First-principles data

| Crystal | Symmetry | Case | experimental value | Functional | Remark | Result |
|---|---|---|---|---|---|---|
| cubic FeLaO3 | - | - | FeLaO3 (Pnma): volume = 12.11 Å³/atom (diffraction) | SevenNet-0 (machine-learned potential) | - | volume 12.4 A^3/atom |
| Y-Hf-Rh compound Y4HfRh5 | P4/mmm, No. 123 | +1% uniaxial strain along [001] | - | DFT-r2SCAN | - | cell length a 3.328 Å; cell parameter along the c axis 17.58 Å; ρ 8.943 g/cm^3; average nearest-neighbour interatomic distance 2.890 Å; minimum distance from Hf to its nearest neighbors 2.795 Å; maximum distance from Hf to its first-shell neighbors 2.795 Å |
| Ti3Co2PtSi3 | Cm | +3% uniaxial strain along [001] | - | EV93 | - | electronic density of states near the Fermi level (within about 0.2 eV) 0.709 states/eV per atom |
| Co-Fe-Ni compound Co2Fe4Ni3 | C2/m, No. 12 | - | - | PET-OMat-S (machine-learned potential) | without LO-TO splitting | highest-frequency Γ mode without LO–TO splitting 264 cm⁻¹ |
| CrAl4 | I4/m | spins alternating (001) planes | - | DFT-PBEsol | - | ρ 3.718 g/cm^3; average nearest-neighbour interatomic distance 2.624 Å |
| Hf3VO8 (hafnium vanadium oxide) | Pm, No. 6 | - | - | DFT-r2SCAN | - | magnetic moment 0.08 μB/atom |
| Ge3S2SnTe2 | R-3m, No. 166 | - | - | DFT-r2SCAN | doubtful: the gap is so narrow that the bands may be crossed or inverted | calculated min. direct gap 0.210 eV |
| CuN2Sb | I-42d, No. 122 | - | - | vdW-DF2 | - | polycrystalline shear modulus in the Voigt-Reuss-Hill approximation 40.00 GPa; polycrystalline Young's modulus (Hill) 105.8 GPa; elastic constant C11 126.5 GPa; elastic constant C12 82.33 GPa; elastic constant C13 84.15 GPa; elastic constant C33 145.7 GPa |
| Co7Si | Fm-3m | - | - | DFT-r2SCAN | - | volume 10.8 A^3/atom |
| Nb2O5 (niobium oxide) | P-1, No. 2 | - | Nb2O5 (C2/c): volume = 11.91 Å³/atom (diffraction) | r2SCAN+D3(BJ) | doubtful: a label or description may not fit the structure that was computed | volume 13.0 A^3/atom |
| Ta-Ir-Co compound TaIrCo4 | F-43m, No. 216 | -0.75% biaxial strain in the (001) plane | - | HISS | - | calculated band gap 0.00 eV |
| CsRbK2Sr4Bi4 | I4mm | - | - | DFT-PBEsol | - | harmonic mean of the directional hole effective masses 0.710 mₑ; median energy of optical transitions 2.841 eV |
| Zr-Co-Zn-Hg compound Zr3Co3Zn2Hg | Amm2, No. 38 | - | - | DFT-PBEsol | - | magnetic moment 0.04 μB/atom |
| C2H8MgN2O4Te2 | P2_1/c, No. 14 | at 8 GPa | - | DFT-r2SCAN | - | calculated band gap 2.36 eV |
| CdHfN2 (cadmium hafnium nitride) | P3m1, No. 156 | - | - | PET-OMAD-S+D3(BJ) (machine-learned potential) | - | ΔHf -0.96 eV/atom |
| Hf3ZrPd4Ge4 | Pm | -1% biaxial strain in the (001) plane | - | DFT-r2SCAN | - | volume 16.6 A^3/atom |
| AlIn3Se4 | P1 | P1 order with 50% unlike pairs | - | r2SCAN0 | doubtful: it includes the strain energy of another functional's geometry | total energy with respect to the Cm-ordered phase -9.994 meV per atom |
| CsCl-type AsU | - | - | AsU (NaCl type, Fm-3m): ordered moment = 2.24 μB (for U, type IA phase, just below the 63 K moment-jump transition, neutron diffraction) | DFT-HSE06 | - | electronic density of states near the Fermi level (within about 0.2 eV) 0.499 states/eV per atom; spin polarisation in the vicinity of the Fermi level 85.04 %; maximum site-projected spin moment 2.540 Bohr magnetons |
| SnTe2 | Pa-3 | started as Pbca | - | DFT (LDA) | - | calculated band gap 0.00 eV |
| PdNi2Si2 (palladium nickel silicide) | I4/mmm, No. 139 | at 6 GPa | - | DFT-r2SCAN | - | optical reflectance for 589 nm light 57.87 %; 589 nm refractive index 3.035; extinction coefficient at 589 nm 3.541; 193 nm refractive index 1.752; extinction coefficient at 193 nm 2.003 |
| CSi | P-4m2, No. 115 | - | - | DFT-HSE06 | - | electronic density of states near the Fermi level (within about 0.2 eV) 0.167 states/eV per atom |
| Al-Co-Ag compound AlCoAg14 | Cmmm, No. 65 | - | - | DFT-HSE06 | - | magnetic moment 0.13 μB/atom |
| TiCr2AlC2 | P63/mmc | - | shear modulus = 133 GPa (ceramic), Young's modulus = 315 GPa (ceramic) | DFT-PBEsol | - | electronic density of states near the Fermi level (within about 0.4 eV) 0.673 states/eV per atom; spin polarisation in the vicinity of the Fermi level 15.03 %; polycrystalline shear modulus in the Voigt-Reuss-Hill approximation 138.3 GPa; polycrystalline Young's modulus (Hill) 331.1 GPa; elastic constant C11 348.3 GPa; elastic constant C12 44.59 GPa |
| B3N | Cmmm, No. 65 | - | - | optPBE-vdW | - | volume 15.3 A^3/atom |